Simulation summary

| Crystal | Symmetry | Case | Theory | Result | lab value |
|---|---|---|---|---|---|
| VErC2 | R-3m, No. 166 | - | DFT (PBEsol) | density 9.006 g/cm³; mean distance to the nearest neighbour 2.179 Å; lattice constant a 3.116 Å; lattice constant c 15.93 Å; mean distance from the V site to its 6 nearest neighbours 2.115 Å | - |
| Re2AuCuO8 | I-4, No. 82 | - | hybrid DFT (HSE06) | computed band gap 2.02 eV | - |
| B1 PbTe | - | uniaxial [001] strain of -2% | GFN1-xTB (tight binding) | volume 29.5 Å³ per atom | unstrained PbTe (Fm-3m): volume 33.73 Å³/atom (diffraction) |
| ideal beta-cristobalite GeO2 | Fd-3m | - | PET-MAD-S 1.6 (machine-learned potential) | bulk modulus 128 GPa | GeO2 (amorphous): bulk modulus 23.9 GPa |
| cubic diamond (C) | - | uniaxial [110] strain of -1% | DFT (r2SCAN) | lowest optical phonon at the zone centre (negative if imaginary) 1323 cm⁻¹; mean electronic relative permittivity 5.766; long-wavelength refractive index (mean over directions) 2.401 | unstrained C (diamond, Fd-3m): electronic permittivity 5.7, refractive index 2.417 (average index) |
| PbSiGe2 | P3m1, No. 156 | biaxial ε_∥ = +1.6%, (0001) plane | DFT (PBEsol) | volume 27.0 Å³ per atom | - |
| PtSn2S4Se2 | - | 2D slab, biaxial strain ε_∥ = +0.8% | HSE06@PBE | ionization potential 6.84 eV | - |
| Zn3SSe2 | P3m1, No. 156 | - | DFT (PBE) | computed band gap 0.35 eV | - |